Computed values

PBE0 run on strontium bismuth tantalum oxide Sr₂BiTaO₆ [R3̄] finished: computed band gap E_g = 4.19 eV
DFT-PBE run on HfZr3O8 [Pmmm] finished: configurational energy (Immm ordering taken as zero) = 0.111 meV per atom
PW91 run on La2TiFeO6 [P4/mmm] (remark: doubtful: it includes the strain energy of another functional's geometry) finished: formation energy from the elements = -3.05 eV per atom
DFT-PBEsol run on hcp cobalt, (0001)-plane biaxial strain: +2%, cell clamped out of plane (remark: doubtful) finished: avg. Fermi velocity v_F = 3.376 10⁵ m/s, strain energy = 13.78 meV per atom
PET-OMAD-S (machine-learned potential) run on 2H-SiC [P63mc], +1.6% biaxial strain in the (10-10) plane finished: strain energy = 8.496 meV per atom, average in-plane stress (σ_xx + σ_yy)/2 (tensile > 0) = 8.037 GPa
HSE06@PBE run on lithium silver oxide Li₇AgO₄ [P4̄3m] finished: computed band gap E_g = 3.95 eV
SevenNet-l3i5+D3(BJ) (machine-learned potential) run on cubic SrTiO3 [Pm-3m], +0.5% biaxial strain in the (001) plane finished: mean atomic volume = 12.1 Å3/atom [observed: unstrained SrTiO3 (Pm-3m): volume 11.91 Å³/atom (diffraction)]
rVV10 run on SnSiTe [P4/nmm] finished: B_0 = 37 GPa
DFT-r2SCAN run on Ba₅Ge₃H [I4/mcm] (remark: doubtful: it includes the strain energy of another functional's geometry) finished: formation energy from the elements = -0.65 eV per atom
PET-OMAD-S+D3(BJ) (machine-learned potential) run on HfZrO4 [Cmmm] finished: mean atomic volume = 12.4 Å3/atom
PBE0@PBE run on barium zirconium tin oxide Ba₃ZrSn₂O₉ [P4/mmm] finished: computed band gap E_g = 3.50 eV
DFT-PBE run on B₃C₃Ce [R3m], (0001) plane strained biaxially by +3% (remark: doubtful) finished: near-Fermi-level density of states (DOS, window half-width ≈ 0.2 eV) = 0.588 states/eV per atom, electron spin polarization in an energy window around E_F = 19.72 %
DFT-PBE run on CoCr₂O₄ (cobalt chromite) [F4̄3m], (111) plane strained biaxially by -0.75% finished: mean atomic volume = 10.4 Å3/atom [observed: unstrained CoCr2O4 (Fd-3m): volume 10.34 Å³/atom (diffraction)]
DFT-PBEsol run on cubic perovskite potassium nickel trifluoride, (001) plane strained biaxially by +1.5% (remark: not the ground state) finished: net spin moment = 0.40 Bohr magnetons per atom
DFT-PBEsol run on CsCl-type potassium bromide finished: B_0 = 19 GPa [observed: bulk modulus 17 GPa (CsCl structure, high-pressure phase, equation-of-state fit extrapolated to zero pressure, high-pressure X-ray diffraction)]
DFT-PBE run on CaCdIn10 [P6/mmm] finished: mean atomic volume = 30.0 Å3/atom
DFT-PBEsol run on barium strontium hafnium oxide Ba₂SrHf₃O₉ [Amm2], in the Ba₂SrTi₃O₉ lattice finished: electron effective mass = 0.41 m_e
DFT-HSE06 run on tin silicide SnSi₁₁ [Cm] (remark: doubtful: the step to a band edge, which was taken from another method's bands, may not hold here) finished: computed min. direct gap = 0.630 eV
DFT-PBEsol run on Mn-Hg-Pb compound Mn₄HgPb [P6̄m2] (remark: not the ground state) finished: mean atomic volume = 16.3 Å3/atom
DFT-PBEsol run on ZrTi2N3 [P-3m1], P-3m1 order with 17% unlike pairs finished: mean atomic volume = 10.1 Å3/atom
DFT-PBEsol run on B1 lithium hydride, (001) plane strained biaxially by +2% (remark: without LO-TO splitting) finished: highest optical phonon frequency at Γ = 672 1/cm [observed: unstrained LiH (Fm-3m): highest zone-centre phonon 592.4 cm⁻¹]
MACE-MPA-0 (machine-learned potential) run on Ga3Al2Sb3As2 [R3m] finished: C44 = 23.27 GPa, Poisson's ratio (Hill) = 0.290, empirical Vickers hardness estimate = 3.976 GPa, polycrystalline longitudinal sound velocity = 4.330 km/s, transverse wave speed c_T in a polycrystalline solid = 2.356 km/s, Debye temperature (elastic) = 260.1 K
PBE+U run on bismuth manganese vanadium oxide BiMn₂VO₇ [Cm], (001) plane strained biaxially by -2% finished: net spin moment = 0.73 Bohr magnetons per atom
PET-OMat-S (machine-learned potential) run on Nb2TiC [P63/mmc] (remark: without LO-TO splitting) finished: highest optical phonon frequency at Γ = 591 1/cm
DFT-PBE run on Au-Cu-Ag compound Au₃Cu₂Ag₃ [P4̄m2], (001) plane strained biaxially by -3% (remark: doubtful: the k-mesh, or the interpolation on it, may be too coarse) finished: near-Fermi-level density of states (DOS, window half-width ≈ 0.2 eV) = 0.327 states/eV per atom
DFT (LDA) run on TaW3Si3Ge [Pmm2], -0.8% biaxial strain in the (100) plane finished: near-Fermi-level density of states (DOS, window half-width ≈ 0.2 eV) = 0.527 states/eV per atom
PBE+D3(BJ) run on TaWSe2Te2 [P3m1] finished: mean atomic volume = 22.6 Å3/atom
PBE+D3(BJ) run on SnMoSe4 [P21/m], +3% shear strain between [010] and [100] finished: computed band gap E_g = 0.00 eV
DFT-PBEsol run on Fe₃Si (triiron silicide) [Pm3̄m], in the Fe₃Ge lattice finished: mean distance to the closest neighbouring atom = 2.534 Å, average distance from the Si site to its 12 nearest neighbors = 2.534 Å
HSE06@PBE run on beryllium cadmium zinc sulfide BeCd₄Zn₃S₈ [Pm] finished: computed min. direct gap = 2.742 eV
DFT-PBEsol run on HgCdSeTe [R3m] (remark: without LO-TO splitting) finished: highest optical phonon frequency at Γ = 160 1/cm
PET-OMat-S (machine-learned potential) run on Li₂SiO₃ (lithium metasilicate) [Cmc2₁], (100)-plane biaxial strain: -2.4%, cell clamped out of plane finished: strain energy = 6.820 meV per atom, average in-plane stress (σ_xx + σ_yy)/2 (tensile > 0) = -4.746 GPa